compound	symmetry	method	V/N [Å3/atom]	experimental value
zinc blende MnO	-	r2SCAN	12.8	MnO (Fm-3m): volume 10.96 Å³/atom (diffraction)
AlCaHSi	#156	r2SCAN	17.4	-
Cs₂F₆Te	#160	r2SCAN	23.1	-
SmPb2Sn	P4/mmm	LDA	26.4	-
LaSn	#63	PBE	32.2	-
AlAsO₄	#63	r2SCAN	10.5	AlAsO4 (P3121): volume 13.68 Å³/atom (diffraction)
GdPt₃Si	#99	PBE	18.2	-
MgSe₄Tm₂	#227	HSEsol	26.5	-
CdNi₄Np	#216	r2SCAN	14.2	-
RhV	#221	r2SCAN	13.9	RhV (P4/mmm): volume 13.58 Å³/atom (diffraction)
AlBeIr	#43	r2SCAN	12.0	-
GaLiN₄Si₂	#82	HSE06	9.8	-
2H delafossite AgAlO₂	-	PBE	11.4	volume 11.09 Å³/atom (diffraction)
Bi₄Cs₂S₇	#12	r2SCAN+rVV10	29.8	-
B₃Be₇N₃O₇	#25	PBE	6.7	-
BrH₂O₂Sc	#11	r2SCAN	11.6	-
F₇In₄V	#8	r2SCAN+U	19.1	-
Cl₄Na₂Zn	#122	r2SCAN+rVV10	24.8	-
Be₅Ni₃Si	#156	PBE	9.2	-
RhSi₃Y₄	#12	r2SCAN	22.0	-
Pt3Sb	I4/mmm	PBE	17.2	-
AcIrSi₃	#107	r2SCAN	19.0	-
KAsF6	R-3m	r2SCAN0	13.9	volume 14.11 Å³/atom (diffraction)
Rh2MnGa	Fm-3m	r2SCAN	13.7	-
AsCuNa₂	#63	r2SCAN	20.7	-
AuTe₂Y	#58	r2SCAN+rVV10	30.6	-
Fe₂Li₃O₅	#12	r2SCAN+U	8.6	-
LiMnFeO3	C222	r2SCAN+U	11.7	-
In₃Li₃Ni₂O₈	#5	r2SCAN+U	10.3	-
AlLiO₆Pd₂	#12	r2SCAN+rVV10	10.8	-
CoMnN₃P	#9	r2SCAN+rVV10	10.3	-
NbMoH2	P-6m2	r2SCAN	9.4	-